| formula | symmetry | system | functional | remark | result | experimental value |
|---|---|---|---|---|---|---|
| Ni3Pd3Sb2 (nickel palladium antimonide) | I-4m2, no. 119 | - | PBEsol | - | computed electronic band gap 0.00 eV | - |
| CrMoN2 (chromium molybdenum nitride) | P-3m1, no. 164 | -3% biaxial strain in the (10-10) plane, other dimensions held | PBE | doubtful | nearest-neighbor distance averaged over all atoms 2.027 Å; distance from nitrogen to the closest atom in its first coordination shell 1.995 Å; longest N–neighbour distance in the first coordination sphere 2.131 Å | - |
| Ge3Si3N8 | Imm2 | +3% biaxial strain in the (001) plane | PBE | - | hole conductivity effective mass (directional harmonic mean) 0.735 m0 | - |
| InGa3Al2P6 (indium gallium aluminum phosphide) | Pm, no. 6 | +1.5% uniaxial strain along [010], other dimensions held | PBE | - | computed lowest direct bandgap 1.500 eV | - |
| TaSiC2 | R3m | - | PBEsol | - | enthalpy of formation 0.09 eV per atom | - |
| α-cristobalite SiO2 | P43212 | +2.25% shear strain between [001] and [100] | LDA | - | total energy per atom referenced to zero strain 1.532 meV/atom; shear stress 1.546 GPa | - |
| TiNb2TaC4 | P2/m | - | PBEsol | - | lowest zone-center optical phonon frequency (negative if imaginary) 132.4 cm-1 | - |
| AlB2-type vanadium diboride | - | - | r2SCAN | - | average volume per atom 7.8 Å³/atom | volume = 7.93 Å³/atom (295 K, diffraction) |